Computed values

In experiments on Ba3SrTa2O9 (P63/mmc), the volume is 16.34 Å³/atom (diffraction). According to PET-MAD-S 1.6 (machine-learned potential), Ba$_3$SrTa$_2$O$_9$ (No. 164) has a volume of 15.5 Å³/atom.
At the PBEsol level, V$_6$O$_7$F$_5$ (No. 38) (Amm2-type order, 62% pairs of dissimilar atoms) shows a net magnetic moment of 0.61 μB/atom.
When SnSb (Fm-3m) is measured, the volume is 28.79 Å³/atom (diffraction). According to PBEsol, tin antimonide (No. 191) has a volume of 27.2 Å³/atom.
At the HSE06 level, a 2D sheet of ordered Sb$_2$S$_{1.5}$Se$_{0.5}$Te (uniaxially strained by +4% along a shortest lattice vector) shows a theoretical band gap of 0.93 eV.
According to PBEsol, PdPtTe$_2$Se$_2$ (No. 10) (cell parameters taken from PdNiTe$_2$Se$_2$) has a mean distance to the nearest neighbour of 2.550 Å and a mean distance from the Pt site to its 6 nearest neighbours of 2.547 Å.
At the LDA level, TiGeSi$_2$O$_8$ (No. 156) (P = 5 GPa) shows a volume of 18.6 Å³/atom.
At the PET-MAD-S 1.6 (machine-learned potential) level, MoCu$_5$ (No. 167) (-1.5% biaxial strain parallel to (0001)) shows a volume of 12.0 Å³/atom.
At the LDA level, Au2PbSnO4 (P-3m1) shows a formation energy of -0.83 eV/atom.
At the PBEsol level, MnFeCo$_2$Ni$_4$ (No. 25) (+0.75% biaxial strain parallel to (001)) shows a density of states within about 0.2 eV of the Fermi level of 1.051 states/eV per atom, a spin polarisation near the Fermi level of -7.91 %, a largest spin moment on one atom of 2.760 μB, an energy relative to the unstrained cell of 0.980 meV/atom and a mean in-plane stress, positive in tension of 1.853 GPa.
According to LDA+SOC, a sheet of MoReS4 has a theoretical band gap of 0.00 eV.
According to HSE06@PBE, ordered Sn$_{0.125}$Si$_{0.875}$ (No. 6) (-1% biaxial strain parallel to (001)) has a theoretical smallest direct gap of 0.793 eV.
According to LDA, Ti$_4$TaNb$_2$Al$_9$ (No. 47) (+1% biaxial strain parallel to (010)) has a volume of 15.8 Å³/atom.